DFT results

(CH3Cl)2(Cl2) [C2/m] was studied in rev-vdW-DF2, where its cell volume per atom equals 15.8 Å^3/atom.

Within r²SCAN, BaCaS2 [R-3m] is found to have a cell volume per atom of 27.9 Å^3/atom.

Within r²SCAN, O4 W1 Zr1 [Pmn21] is found to have a cell volume per atom of 12.0 Å^3/atom.

Within r²SCAN, Ge3 N4 [Cmmm] is found to have a cell volume per atom of 10.3 Å^3/atom.

Within r²SCAN+D4, ZnSb2 [P-3m1] is found to have a cell volume per atom of 30.1 Å^3/atom.

K2O [Fddd] was studied in r²SCAN, where its cell volume per atom equals 21.5 Å^3/atom. In experiments on K2O (Fm-3m), the volume is 22.22 Å³/atom (diffraction).

Hf1 Pd1 Si1 [Pnma] was studied in r²SCAN, where its cell volume per atom equals 16.0 Å^3/atom. Experiment gives it a volume of 16.05 Å³/atom (diffraction).

Bi1 Ca2 In5 [Pbam] was studied in r²SCAN, where its cell volume per atom equals 26.8 Å^3/atom.

Within r²SCAN+rVV10, Ag1 Sb2 Ta1 Te6 [P-1] (no spin) is found to have a cell volume per atom of 29.4 Å^3/atom.

Within r²SCAN+rVV10, Ba1 Mg1 P2 [Pnma] is found to have a cell volume per atom of 25.9 Å^3/atom.

Ca1 O5 Ru2 [Pnma] (no spin) was studied in r²SCAN, where its cell volume per atom equals 10.7 Å^3/atom.

Ge1 In1 O1 [R-3m] was studied in r²SCAN, where its cell volume per atom equals 16.6 Å^3/atom.

Within r²SCAN, Ca1 O5 U1 Zn1 [P-1] is found to have a cell volume per atom of 14.3 Å^3/atom.

Bi1 Cr1 Ti5 V1 [Pmm2] was studied in r²SCAN, where its cell volume per atom equals 17.4 Å^3/atom.

ZnIn2GeN4 [Pna21] was studied in r²SCAN, where its cell volume per atom equals 13.5 Å^3/atom.

orthorhombic BaSi2 [Pnma] was studied in r²SCAN+rVV10, where its cell volume per atom equals 28.9 Å^3/atom. When it is measured, the volume is 29.03 Å³/atom (diffraction).